Computed values

Compound	Space group	Case	Functional	Remark	Result	lab value
Mg₄PbS₅	I4/mmm	-	DFT-PBEsol	-	electron effective mass 0.47 m_0	-
Sn₂InAg	P6̄m2	-	DFT (LDA)	-	volume 25 Å³/atom	-
Ga₄N₃Cl₃	-	sheet, uniaxial ε = -2% along the shortest lattice translation	HSE06@PBE	doubtful	EA 3.7 eV	-
ReWS₄	-	sheet, uniaxial strain of +2% in the sheet plane, transverse to the shortest primitive vector, no Poisson relaxation	DFT-PBE	-	work function Φ 4.4 eV	-
AlB2-type NbB2	P6/mmm	at 2.5 GPa	rSCAN	-	volume 9 Å³/atom	-
Co₆TiGe₆	P6/mmm	-	DFT-PBEsol	-	near-Fermi-level density of states (DOS, window half-width ≈ 0.4 eV) 0.789 states/eV per atom	-
WSeTe	P6̄m2	-	MS2	-	calculated direct band gap 0.725 eV	-
ordered Sn₀.₅Ge₀.₅Sb₂Te₄	-	sheet, -0.8% in-plane uniaxial strain perpendicular to the shortest lattice vector	PBE+D3(BJ)	doubtful	EA 4.6 eV	-
As₄MnOs₂O₁₄	P1̄	-	PBE+U	-	largest atomic spin magnetic moment 4.650 Bohr magnetons	-
Ni₂Ge	P6₃/mmc	-	DFT-PBE	-	volume 12 Å³/atom	-
Pd₃Ag₅	I4/mmm	-	vdW-DF-C09	-	near-Fermi-level density of states (DOS, window half-width ≈ 0.2 eV) 0.345 states/eV per atom	-
GeSiCSn	Pmn2₁	+2% strain along the [001] axis, no transverse cell relaxation	DFT-HSE06	-	calculated bandgap energy 0.6 eV	-
ReFe₆Ca₄O₁₆	Fmm2	-	DFT-r2SCAN	-	largest atomic spin magnetic moment 3.980 Bohr magnetons	-
CrSb2	Fdd2	+3% biaxial strain in the (010) plane	DFT-PBE	-	longest Sb bond length in the first coordination shell 2.932 angstrom; ε_⊥ (normal to the (010) plane) -1.427 %	-
SnHfO₄	-	sheet	revPBE	-	VBM depth below vacuum 8.1 eV	-
ordered MnS₀.₅Se₀.₅	P4mm	(001)-plane biaxial strain: +1%	rVV10	-	length of lattice vector a 4.013 angstrom; c lattice constant 5.240 angstrom; crystal density 4.346 g/cm3; mean NN distance 2.398 angstrom; shortest Se–neighbor distance in the first coordination shell 2.496 angstrom; longest Se bond length in the first coordination shell 2.496 angstrom	-
FeNbO4	Cmmm	-2% biaxial strain in the (001) plane	DFT-PBEsol	not the ground state	longest Nb bond length in the first coordination shell 1.999 angstrom; ε_⊥ (normal to the (001) plane) 1.343 %	-
AuAg3In	R3m	+1.5% biaxial strain in the (0001) plane	DFT-PBEsol	-	volume 18 Å³/atom	-
InSbSeTe₂	-	sheet	DFT-PBEsol	-	mean NN distance 2.882 angstrom; vertical distance between the top and bottom atoms 6.887 angstrom; length of lattice vector a 4.179 angstrom; ⟨d_NN⟩ (In site, 6-fold coordination) 2.977 angstrom	-
Al₂Cu	I4/mmm	-	WC	-	near-Fermi-level density of states (DOS, window half-width ≈ 0.2 eV) 0.339 states/eV per atom; mean magnitude of the group velocity on the Fermi surface 11.58 10⁵ m/s	-
Al2NP	R3m	-	MACE-MPA-0+D3(BJ) (machine-learned potential)	-	G_VRH 51.18 GPa; Young's modulus E in the Hill approximation 133.7 GPa; elastic stiffness c11 172.2 GPa; elastic stiffness c12 76.45 GPa; elastic stiffness c13 71.48 GPa; elastic stiffness c33 268.8 GPa	-
zinc-blende TiC	F-43m	-	DFT-PBE	-	volume 13 Å³/atom	TiC (Fm-3m): volume = 10.13 Å³/atom (diffraction)
ZrSi₃C₂Ge₂	R3m	-	DFT-r2SCAN	doubtful	near-Fermi-level density of states (DOS, window half-width ≈ 0.2 eV) 0.341 states/eV per atom	-
InGaSSe	P3m1	+2.4% biaxial strain in the (0001) plane	PBE+D3(BJ)	-	strain energy E_s 8.269 meV atom⁻¹; mean in-plane normal stress in the tension-positive convention 2.084 GPa	-